Computed values

## BaS [P63/mmc], sheared by +2.25% between the [0001] and [11-20] axes
HSE06 results
calculated energy gap: 2.85 eV
experimental value: unstrained BaS (rock salt, Fm-3m): band gap 3.8 eV (indirect)

## TaSiP [P4/nmm]
r2SCAN results
DOS near EF (about ±0.2 eV): 0.230 states/eV per atom
GH: 119.4 GPa
isotropic Young's modulus in the Voigt–Reuss–Hill (VRH) scheme: 295.0 GPa
elastic constant C11: 337.6 GPa
elastic constant C12: 102.8 GPa
elastic constant C13: 89.52 GPa

## V2Si5C7 [R3m]
PET-OMat-S (machine-learned potential) results
GH: 109.2 GPa
isotropic Young's modulus in the Voigt–Reuss–Hill (VRH) scheme: 277.1 GPa
elastic constant C11: 390.2 GPa
elastic constant C12: 109.1 GPa
elastic constant C13: 96.30 GPa
elastic constant C33: 409.6 GPa

## hexagonal diamond Si [P63/mmc]
PBEsol results
calculated energy gap: 0.29 eV
experimental value: band gap 1.2 eV (4-layer polytype, optical transmission)

## ordered CdSe0.75Te0.25 [R3m]
r2SCAN results
lattice parameter along the a axis: 4.419 Å
c lattice constant: 43.28 Å
density: 5.542 g/cm³
mean distance to the closest neighbouring atom: 2.678 Å

## MgCs2SiTeSe3 [Cm]
PBEsol results
volume per atom: 32.1 Å³ per atom

## CdCoSe2 [P-4m2]
rVV10 results
remark: not the ground state
bulk modulus B0: 26 GPa

## SbAs3Te6 [P21/m], ε_biax = +3.6% in the (001) plane, all other strains zero
r2SCAN0 results
calculated energy gap: 1.35 eV

## MgLa3Ru [Pm-3m]
PBEsol results
calculated energy gap: 0.00 eV

## Ca3Ag2AsP3 [Cm]
PET-OMAD-S (machine-learned potential) results
remark: without LO-TO splitting
highest Γ-point phonon frequency: 363 cm^-1

## Ga6AlAsSb6 [Imm2]
HSE06 results
effective mass of electrons: 0.05 mₑ

## V3Te4 [C2/m]
PBEsol results
volume per atom: 21.1 Å³ per atom
experimental value: volume 22.29 Å³/atom (diffraction)

## MnF2 [I4/mmm]
HSE06 results
volume per atom: 11.6 Å³ per atom
experimental value: MnF2 (P42/mnm): volume 13.11 Å³/atom (diffraction)

## ordered Ta2.5Nb0.5S4 [Pm], P = 3 GPa
r2SCAN results
lattice parameter along the a axis: 9.507 Å
cell length b: 3.341 Å
c lattice constant: 9.513 Å
density: 7.950 g/cm³
mean distance to the closest neighbouring atom: 2.464 Å
minimum distance from Ta to its nearest neighbors: 2.444 Å

## C6H2F4 [P21/c]
HSE06+D3(BJ) results
minimum optical phonon frequency ω_min at the Γ point (imaginary modes negative): 25.73 cm^-1

## Ga2STe2 [C2/m], sheared by +1.2% between the [001] and [010] axes
r2SCAN+D3(BJ) results
directionally averaged hole effective mass (harmonic mean): 0.405 mₑ
strain energy Es: 0.119 meV/atom
shear stress σs: 0.107 GPa